First-principles data

We ran bond-order (force field) on ZnTe [P6422] (+0.75% biaxial strain in the (0001) plane) (remark: doubtful: it relaxed to a cell whose proportions differ from the given one's by over 8%; without LO-TO splitting) and found that its highest phonon wavenumber at q = 0 (without LO–TO splitting) is 251 cm-1. As measured, unstrained ZnTe (F-43m) has a highest zone-centre phonon of 176.8 cm⁻¹ (inelastic neutron scattering at room temperature).
We ran PET-MAD-S 1.6 (machine-learned potential) on Zr₃HfN₄ [R3̄m, No. 166] (remark: without LO-TO splitting) and found that its highest phonon wavenumber at q = 0 (without LO–TO splitting) is 494 cm-1.
We ran PET-OMat-S (machine-learned potential) on Sn₂Au₃Cu₃ [Amm2, No. 38] (remark: without LO-TO splitting) and found that its highest phonon wavenumber at q = 0 (without LO–TO splitting) is 172 cm-1.
We ran PET-OMat-S (machine-learned potential) on MnGa2SiO6 [P-6m2] (remark: without LO-TO splitting) and found that its highest phonon wavenumber at q = 0 (without LO–TO splitting) is 856 cm-1.
We ran PBEsol on Al₄SbAs₃ [P3m1, No. 156] (remark: without LO-TO splitting) and found that its highest phonon wavenumber at q = 0 (without LO–TO splitting) is 374 cm-1.
When AlGaAsSb [P3m1, No. 156] is calculated with PBE (remark: without LO-TO splitting), the highest phonon wavenumber at q = 0 (without LO–TO splitting) is 311 cm-1.
We ran LDA on In₂PAs [P4̄m2, No. 115] (biaxial ε_∥ = -0.8%, (110) plane) (remark: without LO-TO splitting) and found that its highest phonon wavenumber at q = 0 (without LO–TO splitting) is 311 cm-1.
We ran PBE on AuCu3-type In₃Y [Pm3̄m, No. 221] (remark: without LO-TO splitting) and found that its highest phonon wavenumber at q = 0 (without LO–TO splitting) is 156 cm-1.